BiOBr (Pnma, No. 62), biaxially strained by +1.5% in the (001) plane by PBEsol -> volume per atom 21.9 A^3/atom; vs experiment: unstrained BiOBr (P4/nmm): volume 20.64 Å³/atom (diffraction)
VP3O9 (Cc, No. 9) by PBE+U -> volume per atom 13.1 A^3/atom
copper germanide (Cu3Ge) (Pm-3m, No. 221) by WC -> density of states within about 0.2 eV of the Fermi energy 0.331 states/eV per atom, average Fermi velocity 9.533 10⁵ m/s
SbO2 (Fm-3m, No. 225) by LAK -> density of states within about 0.2 eV of the Fermi energy 0.479 states/eV per atom, average Fermi velocity 3.761 10⁵ m/s, energy per atom referenced to the C2/c structure 593.8 meV per atom